Computed values

Crystal & Space group & System & Functional & Remark & Result & experimental value \\
\hline
Ta2PdS6 & - & sheet & PBEsol & - & lattice parameter along the a axis 3.234 Å; b-axis length 18.01 Å; average nearest-neighbor distance 2.391 Å; out-of-plane distance between the outermost atoms 3.650 Å & - \\
orthorhombic perovskite sodium trifluorozincate & - & +1.5% (001) biaxial strain & r2SCAN & - & lattice parameter along the a axis 5.677 Å; b-axis length 7.822 Å; c-axis lattice parameter 5.280 Å; density ρ 4.119 g/cm3; average nearest-neighbor distance 2.080 Å; shortest Na–neighbor distance in the first coordination shell 2.265 Å & NaZnF3 (Pnma): a = 5.579, b = 7.765, c = 5.409 Å (293 K, diffraction, on the paper's own axes) \\
Ga2AlSb3 & I-4m2 & - & PBEsol & - & lattice parameter along the a axis 4.345 Å; c-axis lattice parameter 18.34 Å; density ρ 5.102 g/cm3; average nearest-neighbor distance 2.653 Å & - \\
InAl$_5$P$_6$ & Cm & - & PBE & - & lattice parameter along the a axis 20.46 Å; b-axis length 3.935 Å; c-axis lattice parameter 6.462 Å; density ρ 2.780 g/cm3; average nearest-neighbor distance 2.392 Å; β (conventional cell) 90.04 deg & - \\
Co$_4$HfZrSi$_4$ & C2/m & - & r2SCAN & - & lattice parameter along the a axis 10.27 Å; b-axis length 3.708 Å; c-axis lattice parameter 7.417 Å; density ρ 7.788 g/cm3; average nearest-neighbor distance 2.348 Å; β (conventional cell) 111.2 deg & - \\
MnNiAsBr & P3m1 & pressurized to 4 GPa & PBEsol & - & lattice parameter along the a axis 3.492 Å; c-axis lattice parameter 6.066 Å; density ρ 6.958 g/cm3; average nearest-neighbor distance 2.439 Å & - \\
Cd2SSe & Pmc21 & - & PBEsol & - & lattice parameter along the a axis 4.218 Å; b-axis length 7.304 Å; c-axis lattice parameter 6.876 Å; density ρ 5.266 g/cm3; average nearest-neighbor distance 2.555 Å & - \\
NaNO2 & Imm2 & -0.8% uniaxial strain along [010] & PBEsol & - & lattice parameter along the a axis 3.589 Å; b-axis length 5.377 Å; c-axis lattice parameter 5.532 Å; density ρ 2.146 g/cm3; average nearest-neighbor distance 1.564 Å; shortest N–neighbor distance in the first coordination shell 1.262 Å & NaNO2 (Imm2): a = 3.665, b = 5.358, c = 5.67 Å (diffraction, on the paper's own axes); unstrained NaNO2 (Imm2): density = 2.17 g/cm³ \\
hexagonal Laves phase TiFe$_2$ & - & +1% (11$\bar{2}$0) biaxial strain & PBEsol & - & lattice parameter along the a axis 4.659 Å; c-axis lattice parameter 7.703 Å; density ρ 7.391 g/cm3; average nearest-neighbor distance 2.420 Å; shortest Ti–neighbor distance in the first coordination shell 2.701 Å; largest Ti–ligand distance in the first coordination shell 2.878 Å & unstrained TiFe2 (MgZn2 type, P63/mmc): a = 4.779, c = 7.761 Å (X-ray diffraction) \\
Cd$_4$SSe$_3$ & Pmmm & - & PBEsol & - & lattice parameter along the a axis 3.932 Å; b-axis length 5.579 Å; c-axis lattice parameter 7.885 Å; density ρ 6.898 g/cm3; average nearest-neighbor distance 2.759 Å & - \\
Cs3RbF4 & Cmmm & -1.5% uniaxial strain along [100] & PBE & - & lattice parameter along the a axis 8.409 Å; b-axis length 12.09 Å; c-axis lattice parameter 4.293 Å; density ρ 4.262 g/cm3; average nearest-neighbor distance 2.980 Å; shortest Rb–neighbor distance in the first coordination shell 2.951 Å & - \\
SrPbSn$_2$O$_6$ & I$\bar{4}$2m & -2% [001] uniaxial strain & PBE & - & lattice parameter along the a axis 5.793 Å; c-axis lattice parameter 8.211 Å; density ρ 7.571 g/cm3; average nearest-neighbor distance 2.181 Å; shortest O–neighbor distance in the first coordination shell 2.053 Å; largest O–ligand distance in the first coordination shell 2.092 Å & - \\
HfZr$_3$S$_8$ & Cmmm & - & r2SCAN & doubtful: the cells may differ in a second way, such as a distortion that only some of them made, so their differences needn't come from the stated change & lattice parameter along the a axis 8.531 Å; c-axis lattice parameter 4.551 Å & - \\
In$_4$Se$_3$S & P3m1 & - & PBE+D3(BJ) & - & lattice parameter along the a axis 3.987 Å; c-axis lattice parameter 16.42 Å; density ρ 5.351 g/cm3; average nearest-neighbor distance 2.624 Å; shortest Se–neighbor distance in the first coordination shell 2.644 Å; largest Se–ligand distance in the first coordination shell 2.647 Å & - \\
Ti4CN & I-4m2 & - & PBEsol & - & lattice parameter along the a axis 4.163 Å; c-axis lattice parameter 8.810 Å; density ρ 4.731 g/cm3; average nearest-neighbor distance 2.059 Å & - \\
Mo$_2$SSe$_3$ & P3m1 & +3% (0001) biaxial strain & rev-vdW-DF2 & - & lattice parameter along the a axis 3.365 Å; c-axis lattice parameter 12.67 Å; density ρ 6.157 g/cm3; average nearest-neighbor distance 2.520 Å; shortest Mo–neighbor distance in the first coordination shell 2.450 Å; largest Mo–ligand distance in the first coordination shell 2.562 Å & - \\